Q: What does HSE06 hybrid DFT give for the (010) surface plane of Ge3Si in Pmc2_1 (H-terminated 6.9 Å slab)?
A: The calculated lowest direct bandgap is 1.743 eV.

Task: estimate the rVV10 result for a sheet of IrSnS4 in P2/m (2 layers).
Answer: calculated lowest direct bandgap 0.468 eV

Task: estimate the DFT-LDA result for the (100) surface plane of In3NP2 in Imm2 (thickness t = 7.9 Å).
Answer: calculated lowest direct bandgap 0.973 eV

Task: estimate the GGA-PBEsol result for the (110) surface plane of MgGeN2 in I-42d (thickness t = 10.0 Å).
Answer: calculated lowest direct bandgap 1.933 eV
Experiment gives MgGeN2 (Pna21) a band gap of 4.28 eV (film, optical transmittance).

Task: estimate the N12-SX result for Al2Si2O7 in P21/c.
Answer: calculated lowest direct bandgap 7.624 eV

Q: What does GGA-PBEsol give for AlB2P2As in C2?
A: The calculated lowest direct bandgap is 0.516 eV.

Q: What does HISS give for the (001) surface plane of SrHN in Cmcm (thickness t = 13.6 Å)?
A: The calculated lowest direct bandgap is 2.766 eV.

Task: estimate the rev-vdW-DF2 result for a sheet of NbOBr2 in P-1 (2 layers).
Answer: calculated lowest direct bandgap 0.875 eV

Q: What does N12-SX give for the (11-20) surface plane of YAlCO in P6_3mc (thickness t = 5.1 Å)?
A: The calculated lowest direct bandgap is 1.374 eV.

Task: estimate the SOGGA result for the (010) surface plane of Cd3Zn2SeTe4 in Imm2 (thickness t = 8.8 Å).
Answer: calculated lowest direct bandgap 1.218 eV

Q: What does HSE06 hybrid DFT give for the (010) surface plane of TlHfS2F in P2_1/m (thickness t = 3.6 Å)?
A: The calculated lowest direct bandgap is 3.014 eV.

Q: What does HSE06+D3 give for a 2D sheet of InSbS in C2/m (2-layer slab)?
A: The calculated lowest direct bandgap is 2.246 eV.

Task: estimate the HISS result for a sheet of Hf3TiS3Se5 in Pm (1 layer).
Answer: calculated lowest direct bandgap 1.371 eV and orientationally averaged effective hole mass (harmonic average) 0.205 m0

Q: What does BLYP give for the (100) surface plane of YCuBi2 in P4/nmm (thickness t = 4.5 Å) (remark: doubtful: the gap is so narrow that the bands may be crossed or inverted)?
A: The calculated lowest direct bandgap is 0.298 eV.

Task: estimate the HSE06 hybrid DFT result for the (100) surface plane of SiGe in Pmma (H-terminated 7.8 Å slab).
Answer: calculated lowest direct bandgap 1.687 eV

Task: estimate the HISS result for the (100) surface of Ga2AsSb in Pmn21 (4.2 Å film).
Answer: calculated lowest direct bandgap 2.297 eV
Experimentally, bulk GaAs0.5Sb0.5 (alloy, F-43m) has a band gap of 0.81 eV.

Q: What does HSE03 give for the (010) surface plane of KCaBrI2 in P2_1/m (thickness t = 4.6 Å)?
A: The calculated lowest direct bandgap is 4.891 eV.

Task: estimate the r2SCAN meta-GGA result for the (11-20) surface of RbMgRhCl6 in P312 (9.4 Å film).
Answer: calculated lowest direct bandgap 1.222 eV

Task: estimate the HSE06 hybrid DFT result for the (11-20) surface of KLiTlSb in R3m (9.4 Å film).
Answer: calculated lowest direct bandgap 1.037 eV

Q: What does HISS+SOC give for LuNbO4 in C2/m?
A: The calculated lowest direct bandgap is 6.197 eV.

Q: What does HSEsol give for the (010) surface plane of AuGaTe3 in P-1 (thickness t = 12.8 Å)?
A: The calculated lowest direct bandgap is 0.376 eV.

Q: What does HSE06 hybrid DFT give for the (010) surface plane of PtGeTe in Pca2_1 (thickness t = 12.6 Å)?
A: The calculated lowest direct bandgap is 0.713 eV.

Q: What does r2SCAN meta-GGA give for ZrS2 in P21/m?
A: The calculated lowest direct bandgap is 1.606 eV.

Q: What does EV93 give for the (001) surface plane of Rb2SrSnTe4 in I-42m (thickness t = 11.9 Å)?
A: The calculated lowest direct bandgap is 1.210 eV.

Task: estimate the r2SCAN meta-GGA result for MgPb2S3 in Immm.
Answer: calculated lowest direct bandgap 1.634 eV

Task: estimate the HSE03+SOC result for the (10-10) surface plane of Ca2Pd in P-62m (thickness t = 6.8 Å) (remark: doubtful: the gap is so narrow that the bands may be crossed or inverted).
Answer: calculated lowest direct bandgap 0.137 eV

Task: estimate the HSE12s result for HfSeTe in Pm (remark: doubtful).
Answer: calculated lowest direct bandgap 0.296 eV

Q: What does r2SCAN meta-GGA give for the (010) surface plane of Sr3SeTe2 in Immm (thickness t = 13.0 Å)?
A: The calculated lowest direct bandgap is 2.278 eV.

Q: What does HSE06 hybrid DFT give for the (100) surface of Ga2Al3As3Sb2 in I-4m2 (8.3 Å film)?
A: The calculated lowest direct bandgap is 1.650 eV.

Q: What does DFT-LDA give for the (11-20) surface plane of In2O3 in R-3 (thickness t = 8.3 Å)?
A: The calculated lowest direct bandgap is 1.071 eV.
In the lab, bulk In2O3 (cubic, Ia-3) shows a band gap of 2.8 eV (direct).

Q: What does r2SCAN+SOC give for the (100) surface of BaMgAsF in P4/nmm (13.1 Å film)?
A: The calculated lowest direct bandgap is 1.812 eV.

Q: What does HSE06 hybrid DFT give for the (100) surface plane of Fr2TaOCl5 in I4mm (thickness t = 3.5 Å)?
A: The calculated lowest direct bandgap is 4.225 eV.